Computed values

[rev-vdW-DF2] AgSe8Y5 (space group I-4, No. 82) (remark: doubtful: it includes the strain energy of another functional's geometry): formation energy = -1.7 eV per atom
[SOGGA] Si (space group R-3m, No. 166): average volume per atom = 14 Å³ per atom [experiment: Si (Fd-3m): volume = 20.02 Å³/atom (300 K, diffraction)]
[PBEsol+SOC] MgMnSe2 (space group P-4m2), at 6 GPa: maximum local spin moment = 4.209 μB, largest orbital moment magnitude on any atom = 0.013 μB
[r2SCAN+rVV10] Sb2SnTe4 (space group R-3m, No. 166), at 3 GPa: average volume per atom = 30 Å³ per atom [experiment: Sb2SnTe4 (R-3m) at ambient pressure: volume = 31.94 Å³/atom (diffraction)]
[DFT-PBEsol] Cd4La3Pd4 (space group Immm, No. 71): density of states within about 0.4 eV of the Fermi energy = 0.579 states/eV per atom, VRH shear modulus G = 20.39 GPa, Young's modulus (Voigt–Reuss–Hill average) = 56.67 GPa, isotropic Poisson ratio (VRH) = 0.390, polycrystalline P-wave velocity = 3.596 km s⁻¹, vt (polycrystal) = 1.527 km s⁻¹
[r2SCAN+SOC] Y2PdAg (space group Fm-3m): density of states within about 0.2 eV of the Fermi energy = 0.673 states/eV per atom
[DFT-HSE06] C2SiV (space group P3m1, No. 156): density of states within about 0.4 eV of the Fermi energy = 0.215 states/eV per atom
[DFT-r2SCAN] MgO6Sc2Sn (space group P-6m2, No. 187): conduction-band effective mass = 0.71 m_e
[evGW0@r2SCAN] C12H10Br2ZnN2O4 (space group P-1, No. 2): calculated minimum direct band gap = 5.321 eV
[AM05] Al4AsSb3 (space group Pc) (remark: doubtful: it includes the strain energy of another functional's geometry): formation energy = -0.2 eV per atom
[DFT-HSE06] AsB4Ga2In2P7 (space group P1, No. 1), P1 order with 25% unlike pairs: average volume per atom = 17 Å³ per atom
[DFT-PBEsol] HgPb3Se6Sn2 (space group C2/m, No. 12): Debye temperature from elastic wave velocities = 177.9 K
[rVV10] As4Br2O6Sr (space group I4/mmm, No. 139): average volume per atom = 16 Å³ per atom
[DFT (LDA)] C2SiZr (space group P63mc, No. 186): harmonic mean of the directional hole effective masses = 0.708 m_e
[DFT-PBEsol] BiKSSe (space group R3m, No. 160), R3m order with 50% unlike pairs: formation energy = -0.8 eV per atom
[non-SCC DFTB+LJ (tight binding)] C8H4N2 (space group P21/c, No. 14), at 1.5 GPa: calculated energy gap = 4.0 eV
[PET-OMat-S (machine-learned potential)] NiSb2W (space group P63/mmc, No. 194) (remark: without LO-TO splitting): highest optical phonon frequency at Γ = 209 cm^-1
[DFT-r2SCAN] S2W, isolated sheet, -0.5% biaxial strain in its plane (remark: without LO-TO splitting): highest optical phonon frequency at Γ = 440 cm^-1
[DFT-PBEsol] Ge4Hf3Sb4Sc (space group Amm2, No. 38): density of states within about 0.4 eV of the Fermi energy = 0.416 states/eV per atom, ΔE relative to the I4mm configuration = 1.638 meV per atom
[DFT-r2SCAN] Ba4Se3 (space group C2/m, No. 12), on the lattice of Sr4Se3: density of states within about 0.2 eV of the Fermi energy = 0.575 states/eV per atom, elastic stiffness constant C11 = 61.41 GPa, elastic stiffness constant C12 = 41.09 GPa, elastic stiffness constant C13 = 35.91 GPa, elastic stiffness constant C33 = 49.54 GPa, elastic stiffness constant C44 = -2.77 GPa
[rev-vdW-DF2] MAX-phase CGaV2, +2% biaxial strain in the (0001) plane: density of states within about 0.2 eV of the Fermi energy = 0.583 states/eV per atom
[DFT-HSE06] CuGe2MnSr (space group I-4m2, No. 119): minimum optical phonon frequency ω_min at the Γ point (imaginary modes negative) = 80.39 cm^-1
[DFT-r2SCAN] MgTiZn (space group P4/nmm): volumetric mass density = 4.353 g/cc, average nearest-neighbor distance = 2.748 angstrom, length of lattice vector a = 3.181 angstrom, lattice constant c = 10.37 angstrom, mean distance between the titanium site and the 13 closest atoms = 2.919 angstrom
[DFT-r2SCAN] MoNi7 (space group P-6m2, No. 187): density of states within about 0.2 eV of the Fermi energy = 1.091 states/eV per atom